First-principles data

* WMoCuAl5 (space group Cmmm), under +1.5% of biaxial strain in the (110) plane (on the ordered crystal's own axes): PBE cell parameter a 5.322 Å, lattice constant b 5.423 Å, lattice parameter c 8.416 Å
* SnGe₂SiO₈ (space group Pmmn, #59): r2SCAN cell parameter a 6.234 Å, lattice constant b 6.354 Å, lattice parameter c 5.836 Å, calculated density 6.035 g/cm3, average nearest-neighbor distance ⟨dNN⟩ 1.846 Å, average bond length from Sn to its 6 closest atoms 2.015 Å
* FeSi-type AuBe: r2SCAN cell parameter a 4.687 Å, calculated density 13.29 g/cm3, average nearest-neighbor distance ⟨dNN⟩ 2.500 Å, minimum nearest-neighbour distance 2.500 Å; vs experiment: a = 4.659 Å (B20 (FeSi type), 300 K, powder X-ray diffraction)
* ZrO2 (space group P42/nmc), under -0.5% of biaxial strain in the (001) plane: PBEsol cell parameter a 3.569 Å, lattice parameter c 5.187 Å; vs experiment: unstrained ZrO2 (P42/nmc): a = 3.599, c = 5.159 Å (powder X-ray diffraction)